Calculated properties

Calculations on La2InAl2Sn (No. 44) with DFT-r2SCAN yield a volume of 27.3 Å³ per atom.
Calculations on V5Mo7P4 (C2) with DFT-r2SCAN yield a volume of 13.8 Å³ per atom.
In the lab, Al2O3 (R-3c) shows a volume of 8.47 Å³/atom (300 K, diffraction). With r2SCAN+rVV10, we obtain for post-perovskite Al2O3 a volume of 8.1 Å³ per atom.
Calculations on SbPI6 (No. 146) with r2SCAN+rVV10 yield a volume of 40.1 Å³ per atom.
With r2SCAN+rVV10, we obtain for CaIn4I6 (P4/mnc) a volume of 37.0 Å³ per atom.
Calculations on LiScSn2 (No. 123) with DFT-r2SCAN yield a volume of 21.4 Å³ per atom.
Calculations on Ba2HfO4 (No. 139) with DFT-r2SCAN yield a volume of 16.7 Å³ per atom.
Calculations on ZrTiTlC (No. 164) with DFT-PBEsol yield a volume of 16.5 Å³ per atom.
With DFT-r2SCAN, we obtain for Sr2LaAlO5 (No. 33) a volume of 14.6 Å³ per atom.
Calculations on ordered In0.5Al0.5As (No. 160) with optB86b-vdW yield a volume of 25.8 Å³ per atom.
With DFT-PBEsol, we obtain for Sc3TcOs4 (Im-3m) a volume of 15.4 Å³ per atom.
Calculations on Cs2NaSbSe4 (No. 121) with r2SCAN+rVV10 yield a volume of 34.5 Å³ per atom.
With DFT-r2SCAN, we obtain for RuPd3Al4 (No. 229) a volume of 13.9 Å³ per atom.
With r2SCAN+rVV10, we obtain for TiO(C4O4) (No. 75) a volume of 12.6 Å³ per atom.
When Ba2TiOF6 (Cc) is measured, the volume is 15.49 Å³/atom (diffraction). Calculations on Ba2TiOF6 (Cc) with DFT-PBEsol yield a volume of 15.1 Å³ per atom.
With DFT-r2SCAN, we obtain for Na2BaPb (F-43m) a volume of 34.8 Å³ per atom.
With DFT-r2SCAN, we obtain for NaLi2Au (No. 225) a volume of 17.8 Å³ per atom.
With DFT-r2SCAN, we obtain for KNa4InO4 (P-42m) a volume of 16.3 Å³ per atom.
Calculations on Sr2LuSbO6 (No. 148) with DFT-r2SCAN yield a volume of 13.8 Å³ per atom.
With r2SCAN+rVV10, we obtain for ThNF (P-3m1) a volume of 15.9 Å³ per atom.
With DFT-r2SCAN, we obtain for Zr2ZnN (No. 63) a volume of 15.6 Å³ per atom.
Calculations on Li5Mg2N3 (R-3m) with DFT-r2SCAN yield a volume of 10.4 Å³ per atom.
With DFT-PBEsol, we obtain for YSc2Rh (No. 62) a volume of 22.4 Å³ per atom.
Calculations on Mg2IrH3 (Cmc21) with r2SCAN+rVV10 yield a volume of 11.3 Å³ per atom.